Computed values

SnSi$_{3}$C$_{4}$ in P-43m, no. 215 (+1.6% uniaxial deformation along [111]) was studied in DFT (LDA), where its lattice constant a equals 4.510 Å, its density equals 4.545 g/cm³, its mean distance to the nearest neighbour equals 1.928 Å, its shortest distance from Sn to its first shell of neighbours equals 2.094 Å, its longest distance from Sn to its first shell of neighbours equals 2.105 Å and its mean transverse strain equals -0.203 %. Within DFT-PBEsol, ZrCo$_{3}$B$_{2}$ in P6/mmm, no. 191 is found to have a lattice constant a of 4.813 Å, a lattice constant c of 3.000 Å, a density of 7.993 g/cm³, a mean distance to the nearest neighbour of 2.167 Å, a shortest distance from B to its first shell of neighbours of 2.045 Å and a longest distance from B to its first shell of neighbours of 2.045 Å. When it is measured, a = 4.863, c = 3.043 Å (diffraction). Within DFT (r2SCAN), TaNbW$_{5}$Mo in R3m, no. 160 (+1.6% equibiaxial strain in (0001)) is found to have a lattice constant a of 4.597 Å, a lattice constant c of 21.84 Å, a density of 16.06 g/cm³, a mean distance to the nearest neighbour of 2.703 Å, a shortest distance from Nb to its first shell of neighbours of 2.727 Å and a longest distance from Nb to its first shell of neighbours of 2.825 Å. Within DFT-PBEsol, FeAu$_{7}$ in I4/mmm, no. 139 (+1% uniaxial deformation along [110]) is found to have a lattice constant a of 5.743 Å, a lattice constant c of 8.038 Å, a density of 17.97 g/cm³, a mean distance to the nearest neighbour of 2.849 Å, a shortest distance from Fe to its first shell of neighbours of 2.849 Å and a longest distance from Fe to its first shell of neighbours of 2.871 Å. Within DFT-PBE, Ti$_{3}$Te$_{4}$ in C2/m, no. 12 (-1% equibiaxial strain in (001)) is found to have a lattice constant a of 14.26 Å, a lattice constant b of 3.772 Å, a lattice constant c of 7.101 Å, a density of 6.499 g/cm³, a mean distance to the nearest neighbour of 2.750 Å and a shortest distance from Ti to its first shell of neighbours of 2.712 Å. Within DFT-PBEsol, Na$_{3}$Cu$_{5}$O$_{4}$ in Cm, no. 8 is found to have a lattice constant a of 5.727 Å, a lattice constant b of 6.043 Å, a lattice constant c of 9.524 Å, a density of 4.559 g/cm³, a mean distance to the nearest neighbour of 1.940 Å and a β of the conventional cell of 95.14 °. In$_{2}$SeS in R3m, no. 160 (+0.75% equibiaxial strain in (0001)) was studied in PBE+D3(BJ), where its lattice constant a equals 3.989 Å, its lattice constant c equals 24.38 Å, its density equals 5.051 g/cm³, its mean distance to the nearest neighbour equals 2.605 Å, its shortest distance from In to its first shell of neighbours equals 2.562 Å and its longest distance from In to its first shell of neighbours equals 2.796 Å. Within DFT (r2SCAN), Li$_{3}$Al$_{2}$ in R-3m, no. 166 (+2.4% equibiaxial strain in (11-20)) is found to have a lattice constant a of 4.516 Å, a lattice constant c of 14.46 Å, a density of 1.478 g/cm³, a mean distance to the nearest neighbour of 2.736 Å, a shortest distance from Al to its first shell of neighbours of 2.703 Å and a longest distance from Al to its first shell of neighbours of 3.297 Å. In the lab, unstrained Li3Al2 (R-3m) shows a = 4.508, c = 14.259 Å. Within DFT-PBEsol, CrFe$_{4}$ in C2/m, no. 12 is found to have a lattice constant a of 11.55 Å, a lattice constant b of 3.958 Å, a lattice constant c of 2.419 Å, a density of 8.350 g/cm³, a mean distance to the nearest neighbour of 2.419 Å and a β of the conventional cell of 97.94 °. HfTa4C5 in Immm was studied in DFT (r2SCAN), where its lattice constant a equals 3.178 Å, its lattice constant b equals 4.502 Å, its lattice constant c equals 15.89 Å, its density equals 14.06 g/cm³, its mean distance to the nearest neighbour equals 2.235 Å and its shortest distance from C to its first shell of neighbours equals 2.229 Å. Within DFT-PBEsol, HfCrFe$_{2}$ in P4/mmm, no. 123 is found to have a lattice constant a of 2.800 Å, a lattice constant c of 6.464 Å, a density of 11.21 g/cm³, a mean distance to the nearest neighbour of 2.469 Å, a shortest distance from Hf to its first shell of neighbours of 2.763 Å and a longest distance from Hf to its first shell of neighbours of 2.800 Å. Within DFT-PBE, orthorhombic nickel germanide in Pnma, no. 62 (+1.5% equibiaxial strain in (001)) is found to have a lattice constant a of 5.475 Å, a lattice constant b of 3.530 Å, a lattice constant c of 5.752 Å, a density of 7.847 g/cm³, a mean distance to the nearest neighbour of 2.363 Å and a shortest distance from Ge to its first shell of neighbours of 2.363 Å. In experiments on NiGe (Pnma), a = 5.381, b = 3.428, c = 5.811 Å (on the paper's own axes). Within DFT-PBEsol, ScTaMn$_{4}$ in P-6m2, no. 187 (+0.8% equibiaxial strain in (0001)) is found to have a lattice constant a of 4.810 Å, a lattice constant c of 7.804 Å, a density of 9.464 g/cm³, a mean distance to the nearest neighbour of 2.497 Å, a shortest distance from Sc to its first shell of neighbours of 2.794 Å and a longest distance from Sc to its first shell of neighbours of 2.945 Å. Within DFT-PBEsol, In$_{2}$Ga$_{2}$Al$_{3}$P$_{7}$ in I-4m2, no. 119 (-2% uniaxial deformation along [001]) is found to have a lattice constant a of 3.968 Å, a lattice constant c of 38.26 Å, a density of 3.677 g/cm³, a mean distance to the nearest neighbour of 2.389 Å, a shortest distance from P to its first shell of neighbours of 2.365 Å and a longest distance from P to its first shell of neighbours of 2.510 Å. M'-yttrium tantalate (initial symmetry P2/c) was studied in DFT-PBEsol, where its lattice constant a equals 5.105 Å, its lattice constant b equals 5.422 Å, its lattice constant c equals 5.287 Å, its density equals 7.630 g/cm³, its mean distance to the nearest neighbour equals 1.978 Å and its β of the conventional cell equals 96.73 °. Experiment gives it a = 5.109, c = 5.296 Å (powder, synchrotron X-ray diffraction, on the paper's own axes). Experiment gives YTaO4 (M' monoclinic, P2/c) a density of 7.55 g/cm³ (lightly doped phosphor). Within DFT-PBE, Ga$_{3}$Al$_{2}$Sb$_{5}$ in R3m, no. 160 (+3% equibiaxial strain in (0001)) is found to have a lattice constant a of 4.533 Å, a lattice constant c of 53.12 Å, a density of 4.595 g/cm³, a mean distance to the nearest neighbour of 2.700 Å, a shortest distance from Al to its first shell of neighbours of 2.700 Å and a longest distance from Al to its first shell of neighbours of 2.749 Å. Within DFT-PBE, a 2D sheet of ScGe$_{2}$SbS$_{5}$ is found to have a lattice constant a of 3.840 Å, a mean distance to the nearest neighbour of 2.650 Å, a height between the outermost atoms of 12.48 Å, a shortest distance from Ge to its first shell of neighbours of 2.699 Å and a longest distance from Ge to its first shell of neighbours of 2.738 Å. AlGe$_{2}$TaO$_{6}$ in Fm-3m, no. 225 (under 8 GPa pressure) was studied in DFT (LDA), where its lattice constant a equals 7.497 Å, its density equals 7.080 g/cm³, its mean distance to the nearest neighbour equals 1.999 Å, its shortest distance from Ge to its first shell of neighbours equals 2.651 Å, its longest distance from Ge to its first shell of neighbours equals 2.651 Å and its change in volume equals -3.435 %. Ni$_{3}$Ag$_{3}$Sn$_{2}$ in Pm, no. 6 (-1.6% uniaxial deformation along [100]) was studied in DFT-PBEsol, where its lattice constant a equals 5.140 Å, its lattice constant b equals 4.356 Å, its lattice constant c equals 5.479 Å, its density equals 9.990 g/cm³, its mean distance to the nearest neighbour equals 2.596 Å and its shortest distance from Ni to its first shell of neighbours equals 2.520 Å. rock-salt RbCl in Fm-3m was studied in DFT (r2SCAN), where its lattice constant a equals 6.611 Å, its density equals 2.780 g/cm³ and its mean distance to the nearest neighbour equals 3.306 Å. In experiments on it, a = 6.57 Å (NaCl structure) and the density is 2.797 g/cm³ (rock salt, 300 K, X-ray density). Within DFT (r2SCAN), Ga$_{4}$AlAs$_{5}$ in Imm2, no. 44 (+2.25% uniaxial deformation along [010]) is found to have a lattice constant a of 4.009 Å, a lattice constant b of 20.48 Å, a lattice constant c of 5.614 Å, a density of 4.903 g/cm³, a mean distance to the nearest neighbour of 2.456 Å and a shortest distance from Al to its first shell of neighbours of 2.452 Å. NaHgCrF$_{6}$ in P4$_{2}$nm, no. 102 was studied in PBE+U, where its lattice constant a equals 5.086 Å and its lattice constant c equals 10.21 Å. Within DFT-PBEsol, vanadium diboride in P6$_{3}$/mmc, no. 194 (under 8 GPa pressure) is found to have a lattice constant a of 2.897 Å, a lattice constant c of 13.22 Å, a density of 5.018 g/cm³, a mean distance to the nearest neighbour of 1.856 Å and a mean distance from the V site to its 10 nearest neighbours of 2.232 Å. As measured, VB2 (hexagonal, P6/mmm) at ambient pressure has a density of 5.1 g/cm³ (X-ray). 2H delafossite copper gallium oxide was studied in DFT-PBEsol, where its lattice constant a equals 2.974 Å, its lattice constant c equals 11.43 Å, its density equals 6.270 g/cm³ and its mean distance to the nearest neighbour equals 1.882 Å. As measured, CuGaO2 (R-3m) has a density of 6.034 g/cm³ (X-ray).